LDA gives Ni3CuAl2 (P3m1) a volume of 11.4 Å³/atom.
r2SCAN gives SrAgAl (P6̄2m) a volume of 24.9 Å³/atom.
PBEsol predicts that CsUAuTe₃ (Cmcm) (biaxial ε_∥ = +1.2%, (010) plane) has a volume of 34.3 Å³/atom.
MACE-MPA-0 (machine-learned potential) gives Mn₂Fe₃Pt₃ (R3m) (under 9 GPa pressure) a volume of 13.0 Å³/atom.
EAM (force field) predicts that Fe3Cu (P63/mmc) has a volume of 12.1 Å³/atom.
HSE06 predicts that Sc₅Sb₄Te (I4/m) has a volume of 25.2 Å³/atom.
r2SCAN gives Bi₃NbO₇ (C222₁) (biaxial ε_∥ = +2.4%, (010) plane) a volume of 15.3 Å³/atom.
MACE-MPA-0 (machine-learned potential) gives ordered RhAl₀.₅In₀.₅ (P3̄m1) a volume of 15.3 Å³/atom.
PET-OMat-S (machine-learned potential) predicts that BaLi₄P₂ (R3̄m) has a volume of 19.3 Å³/atom.
Experiment gives unstrained Cu2ZnSiS4 (Pmn21) a volume of 18.26 Å³/atom (296 K, diffraction). MACE-MPA-0 (machine-learned potential) gives Cu2ZnSiS4 (Pmn21) (+3% uniaxial strain along [010]) a volume of 18.7 Å³/atom.
rVV10 predicts that C₁₀H₁₂N₂Te₄ (P1̄) has a volume of 14.0 Å³/atom.
CHGNet 0.3.0 (machine-learned potential) predicts that La₂Pd₄Pt₂Al (C2/m) (uniaxial [001] strain of +3.6%) has a volume of 19.6 Å³/atom.